{"formula": "DyCuGe", "sg": "#186", "xc": "GGA-PBE", "formation energy per atom [eV/atom]": -0.69}
{"formula": "Na2PdHg", "sg": "F-43m", "xc": "r²SCAN", "ρ_calc [g/cm3]": 7.34, "E_compound − E_competing phases [meV atom⁻¹]": 4, "cohesive energy [eV/atom]": 1.88, "D(E_F) [per eV per atom]": 0.31}
{"formula": "AlPO4", "sg": "P63mc", "xc": "DD-r2SCANH", "offset of the lowest direct gap above the band gap computed with DD-r²SCANH [eV]": 0.00}
{"formula": "(Br2)(NH3)2", "sg": "R-3m", "xc": "r2SCAN+D4", "V/N [Å³ per atom]": 12.5}
{"formula": "BiXeBr3", "sg": "#36", "xc": "HSE", "theoretical lowest direct bandgap [eV]": 2.53}
{"formula": "Li5Ir2Ga2", "sg": "#164", "xc": "r²SCAN", "formation energy per atom [eV/atom]": -0.38}
{"formula": "NdThOs3Si3", "sg": "#129", "case": "along: 0 0 1", "xc": "r²SCAN", "ideal tensile strength σ_ideal [GPa]": 3.9, "critical tensile strain ε_c at peak stress [%]": 10}
{"formula": "Ca5SiSb2", "sg": "#166", "xc": "r²SCAN", "total magnetic moment per atom [μB/atom]": 0.00}
{"formula": "Sr2Co(BO3)2", "sg": "#12", "xc": "r2SCAN+U", "formation energy per atom [eV/atom]": -2.78}
{"formula": "LuUIr2", "sg": "#225", "xc": "r²SCAN", "largest site-resolved magnetic moment [μ_B]": 2.11, "saturation magnetization [T]": 0.33, "abs((N_↑ − N_↓)/(N_↑ + N_↓)) at E_F [%]": 51, "FM stabilisation energy against the most favourable competing order [meV per magnetic atom]": 5}
{"formula": "Ti4Al2CN", "sg": "#164", "xc": "r²SCAN", "formation energy per atom [eV/atom]": -1.03}
{"formula": "KAcSn2O6", "sg": "#121", "case": "gap: HSE06, wavelength: 589, thickness: 500", "xc": "an independent-particle absorption spectrum (r2SCAN+rVV10, shifted to HSE06's gap)", "ν_d": 32.2}
{"formula": "LaMgAl", "sg": "Imma", "xc": "r²SCAN", "ρ_calc [g/cm3]": 4.24, "E_compound − E_competing phases [meV atom⁻¹]": 4, "cohesive energy [eV/atom]": 3.43, "D(E_F) [per eV per atom]": 0.48}
{"formula": "ThI2Br2", "sg": "I41md", "xc": "HSE", "theoretical band gap [eV]": 3.44}
{"formula": "ScAl(OH)6", "sg": "#148", "xc": "r²SCAN", "r2SCAN high-frequency relative permittivity": 2.92}
{"formula": "Sc2Ti2B5C", "sg": "#166", "xc": "r²SCAN", "V/N [Å³ per atom]": 10.4}
{"formula": "NbSCl", "sg": "#160", "xc": "GGA-PBEsol", "formation energy per atom [eV/atom]": -1.29}
{"formula": "CoZn", "sg": "#123", "xc": "r²SCAN", "formation energy per atom [eV/atom]": 0.00}
{"formula": "Ta3NbSiTe4", "sg": "Pbam", "xc": "r2SCAN+rVV10", "total magnetic moment per atom [μB/atom]": 0.00}
{"formula": "KMgPO4·H2O", "sg": "#31", "xc": "r²SCAN", "V/N [Å³ per atom]": 10.9, "lab value": "volume = 10.95 Å³/atom (224 K, diffraction)"}
{"formula": "ScMg2Si2", "sg": "#123", "xc": "r²SCAN", "ρ_calc [g/cm3]": 2.62, "cohesive energy [eV/atom]": 3.60, "D(E_F) [per eV per atom]": 0.34}
{"formula": "YMgAg", "sg": "P-62m", "xc": "r²SCAN", "ρ_calc [g/cm3]": 5.21, "E_compound − E_competing phases [meV atom⁻¹]": -39, "cohesive energy [eV/atom]": 3.19, "D(E_F) [per eV per atom]": 0.79}
{"formula": "LaAgBi2", "sg": "#129", "xc": "r²SCAN", "formation energy per atom [eV/atom]": -0.68}
{"formula": "MnCrO4 (manganese chromate)", "sg": "#109", "xc": "r2SCAN+rVV10", "formation energy per atom [eV/atom]": -2.14}
{"formula": "PdCl2 (palladium chloride)", "sg": "#2", "xc": "r2SCAN+rVV10", "V/N [Å³ per atom]": 22.4, "lab value": "PdCl2 (Pnnm): volume = 23.33 Å³/atom (diffraction)"}
{"formula": "AcCuS2", "sg": "#36", "xc": "HSE", "theoretical band gap [eV]": 1.01}
{"formula": "Hf(TeO3)2", "sg": "#14", "xc": "GGA-PBE", "formation energy per atom [eV/atom]": -1.81}
{"formula": "Ge2P2S6", "sg": "#14", "xc": "r2SCAN+D4", "ρ_calc [g/cm3]": 2.99, "E_compound − E_competing phases [meV atom⁻¹]": 27}
{"formula": "Au2ThF6", "sg": "Ibam", "xc": "r2SCAN+rVV10", "ρ_calc [g/cm3]": 7.46, "E_compound − E_competing phases [meV atom⁻¹]": 186, "cohesive energy [eV/atom]": 4.82}
{"formula": "CePtAu", "sg": "C2/m", "xc": "r2SCAN+rVV10", "bulk modulus [GPa]": 107}
{"formula": "Ta4W3", "sg": "#139", "xc": "PBEsol, Reuss's bound at 300 K", "Reuss-averaged bulk modulus at 300 K (PBEsol) [GPa]": 246.8}
{"formula": "Li8SnAs", "sg": "P-3m1", "xc": "GGA-PBE", "V/N [Å³ per atom]": 17.3}